First-principles data

* Ra2SmBiO6 (space group Fm-3m): r2SCAN average volume per atom 16.9 A^3/atom
* TlIrI6 (space group R-3): rev-vdW-DF2 average volume per atom 36.0 A^3/atom
* LuCsS2 (space group R-3m): r2SCAN average volume per atom 27.8 A^3/atom
* CdLiSb2 (space group P4/mmm): r2SCAN average volume per atom 23.5 A^3/atom
* ThPtHg2 (space group F-43m): r2SCAN average volume per atom 22.6 A^3/atom
* MoZnLi3O5 (space group P-1): r2SCAN average volume per atom 9.1 A^3/atom
* Zn3Sr3As4 (space group I-43d): r²SCAN+rVV10 average volume per atom 22.6 A^3/atom
* KCu2Se2 (space group I4/mmm): r2SCAN average volume per atom 21.4 A^3/atom; vs measured: KCu2Se2 (Fmmm): volume 21.91 Å³/atom (diffraction)
* Ba7PbCl16 (space group Fm-3m): PBEsol average volume per atom 30.9 A^3/atom
* BSeBr (space group P21/c): r²SCAN+D4 average volume per atom 26.1 A^3/atom
* PbInCl3 (space group R3c): r2SCAN average volume per atom 31.7 A^3/atom
* Pd2Li4HF (space group P-6m2): r2SCAN average volume per atom 11.0 A^3/atom
* AgBa3S3Cl (space group R3m): r2SCAN average volume per atom 31.4 A^3/atom
* TaTh2AlO8 (space group P2): r2SCAN average volume per atom 12.8 A^3/atom
* KAg2AuO2 (space group Ibam): r2SCAN average volume per atom 17.9 A^3/atom
* GaRe (space group P63/mmc): r2SCAN average volume per atom 15.4 A^3/atom
* LiNbO3-type TiZnO3: r²SCAN+rVV10 average volume per atom 10.2 A^3/atom
* ScFeP (space group Pnma): r²SCAN+rVV10 average volume per atom 14.3 A^3/atom
* SnRuPa (space group Pnma): r2SCAN average volume per atom 22.1 A^3/atom
* AlAgZr (space group F-43m): r2SCAN average volume per atom 20.8 A^3/atom
* KICl2 (space group Pbca): r²SCAN+rVV10 average volume per atom 31.6 A^3/atom; vs measured: KICl2 (P21/c): volume 33.47 Å³/atom (diffraction)
* BaLiKH4 (space group I4mm): rev-vdW-DF2 average volume per atom 15.6 A^3/atom
* ScLi2IO6 (space group R3): r2SCAN average volume per atom 10.4 A^3/atom
* ZrNI (space group Cc): r²SCAN+rVV10 average volume per atom 24.5 A^3/atom
* K2CN2 (space group C2/m): HSE06+D3 average volume per atom 17.2 A^3/atom
* Li5S2Cl (space group Imm2): r2SCAN average volume per atom 16.4 A^3/atom
* MgS2C2N2 (space group C2/m): r2SCAN average volume per atom 18.4 A^3/atom
* AgBa2F7 (space group C2/m): r²SCAN+rVV10 average volume per atom 16.4 A^3/atom
* InHfF7 (space group Cmcm): r2SCAN average volume per atom 16.1 A^3/atom
* CsLa2GeCl2 (space group P-3m1): r²SCAN+rVV10 average volume per atom 31.7 A^3/atom
* Na2S (space group R3m): r2SCAN average volume per atom 22.4 A^3/atom; vs measured: Na2S (Fm-3m): volume 23.39 Å³/atom (diffraction)
* Cu3K3S4 (space group P-6m2): r2SCAN average volume per atom 24.6 A^3/atom